Computed values

At the GGA-PBEsol level, cubic Cl12Cs4Pb3Sn (space group Im-3m, #229) shows a density of 4.032 g/cm^3, a mean nearest-neighbour (NN) spacing of 3.016 Å, a unit-cell parameter a of 11.18 Å, an avg. distance from Pb to its 6 NNs of 2.806 Å and an avg. distance from Sn to its 6 NNs of 2.764 Å.
At the GGA-PBEsol level, triclinic Cd8S7SeTe4Zn4 (space group P1, #1) shows a density of 5.285 g/cm^3, a mean nearest-neighbour (NN) spacing of 2.484 Å, a unit-cell parameter a of 7.970 Å, a b of 8.385 Å, a c-axis length of 10.83 Å and an avg. distance from Se to its 4 NNs of 2.555 Å.
At the r²SCAN level, triclinic GeN8SiSnZn4Zr (space group P1, #1) shows a density of 5.838 g/cm^3, a mean nearest-neighbour (NN) spacing of 1.893 Å, a unit-cell parameter a of 5.285 Å, a b of 5.646 Å, a c-axis length of 6.522 Å and an avg. distance from Sn to its 4 NNs of 2.065 Å.
According to r²SCAN, Zr5GaSn3 (space group P63/mcm) has a density of 7.587 g/cm^3, a mean nearest-neighbour (NN) spacing of 2.866 Å, a unit-cell parameter a of 8.695 Å, a c-axis length of 5.897 Å and an avg. distance from Ga to its 8 NNs of 2.786 Å. In experiments on it, a = 8.66, c = 5.879 Å (powder, X-ray diffraction).
According to rVV10, monoclinic Ge2S3Sb6SnTe9 (space group Cm, #8) has a density of 5.680 g/cm^3, a mean nearest-neighbour (NN) spacing of 2.954 Å, a unit-cell parameter a of 7.393 Å, a b of 12.82 Å, a c-axis length of 14.04 Å and a conventional unit cell angle β of 100.3 °.
According to r²SCAN, monoclinic C2GeN8Si3 (space group Pm, #6) has a density of 3.754 g/cm^3, a mean nearest-neighbour (NN) spacing of 1.602 Å, a unit-cell parameter a of 7.298 Å, a b of 2.800 Å, a c-axis length of 7.306 Å and a conventional unit cell angle β of 119.8 °.
According to r²SCAN, orthorhombic ordered Al0.5In0.5N (space group Pmc21, #26) has a density of 5.519 g/cm^3, a mean nearest-neighbour (NN) spacing of 1.956 Å, an avg. distance from In to its 4 NNs of 2.156 Å and an avg. distance from Al to its 4 NNs of 1.906 Å.
According to GGA-PBEsol, orthorhombic As4Ni8TiZr (space group Cmmm, #65) has a density of 8.458 g/cm^3, a mean nearest-neighbour (NN) spacing of 2.378 Å, a unit-cell parameter a of 9.752 Å, a b of 9.848 Å, a c-axis length of 3.714 Å and an avg. distance from Zr to its 18 NNs of 2.999 Å.
At the GGA-PBE level, cubic Al4CoRu3 (space group Im-3m, #229) shows a density of 7.422 g/cm^3, a mean nearest-neighbour (NN) spacing of 2.575 Å, a unit-cell parameter a of 5.947 Å, an avg. distance from Ru to its 8 NNs of 2.575 Å and an avg. distance from Co to its 8 NNs of 2.575 Å.
At the GGA-PBEsol level, La4ScIn3O12 (space group P-1) shows a density of 6.878 g/cm^3, a mean nearest-neighbour (NN) spacing of 2.180 Å, a unit-cell parameter a of 5.685 Å, a b of 5.902 Å, a c-axis length of 8.181 Å and an avg. distance from In to its 6 NNs of 2.169 Å.
According to r²SCAN, monoclinic Al2As3Ga4P2Sb (space group Cm, #8) has a density of 4.481 g/cm^3, a mean nearest-neighbour (NN) spacing of 2.420 Å, a unit-cell parameter a of 14.90 Å, a b of 4.002 Å, a c-axis length of 9.581 Å and a conventional unit cell angle β of 105.9 °.
At the GGA-PBEsol level, monoclinic ordered Si1.5Ge1.5N4 (space group C2, #5) shows a density of 4.714 g/cm^3, a mean nearest-neighbour (NN) spacing of 1.763 Å, a unit-cell parameter a of 9.365 Å, a b of 6.638 Å, a c-axis length of 6.576 Å and a conventional unit cell angle β of 134.4 °.